Simulation summary

Task: estimate the DFT-PBEsol result for InGa3P4 (#115).
Answer: bulk modulus B 80 GPa

Task: estimate the DFT-PBEsol result for MgPb3Se4 (#221).
Answer: bulk modulus B 56 GPa

Q: What does DFT-PBEsol give for Sn3Ge5 (#215)?
A: The bulk modulus B is 55 GPa.

Task: estimate the DFT-PBEsol result for hydrophilite (CaCl2).
Answer: bulk modulus B 20 GPa

Q: What does DFT (LDA) give for 3R-LaCuO2?
A: The bulk modulus B is 119 GPa.
In experiments on it, the bulk modulus is 154 GPa (delafossite, rhombohedral, powder, high-pressure XRD).

Q: What does DFT-PBEsol give for B2 MgTl?
A: The bulk modulus B is 40 GPa.

Q: What does DFT-PBEsol give for TiTaCN (#156)?
A: The bulk modulus B is 305 GPa.

Task: estimate the DFT-r2SCAN result for Mo3Ag (#221).
Answer: bulk modulus B 236 GPa

Q: What does DFT-PBEsol give for GaBAs2 (#160)?
A: The bulk modulus B is 93 GPa.

Q: What does DFT-PBEsol give for GaAlN2 (#166)?
A: The bulk modulus B is 248 GPa.

Q: What does DFT-PBEsol give for NaCl-type LiH?
A: The bulk modulus B is 38 GPa.
In the lab, it shows a bulk modulus of 32.4 GPa.

Q: What does MACE-MPA-0 (machine-learned potential) give for VZr2N3 (#139) (remark: not the ground state)?
A: The bulk modulus B is 238 GPa.